At the r2SCAN meta-GGA level, zinc titanium selenide (ZnTi2Se4) (Fd-3m) shows an atomic volume of 21.9 Å^3/atom.
According to r2SCAN meta-GGA, niobium nitride (Nb3N) (Cmcm) has an atomic volume of 15.0 Å^3/atom.
At the r2SCAN meta-GGA level, CeV3O9 (P21/m) shows an atomic volume of 11.1 Å^3/atom.
According to r2SCAN meta-GGA, scandium zirconium oxide (Sc2ZrO) (Cmmm) has an atomic volume of 17.6 Å^3/atom.
At the r2SCAN meta-GGA level, PaNi intermetallic (P21/m) shows an atomic volume of 17.4 Å^3/atom.
At the r2SCAN meta-GGA level, SrY2O4 (Pnma) shows an atomic volume of 14.6 Å^3/atom. Measurements on SrY2O4 (Pnma) find a volume of 14.58 Å³/atom (diffraction).
According to r2SCAN+rVV10, ordered NiTe0.5S0.5 (R3m) has an atomic volume of 16.1 Å^3/atom.
According to r2SCAN meta-GGA, cobalt nickel germanide (CoNi2Ge2) (Pmma) has an atomic volume of 12.3 Å^3/atom.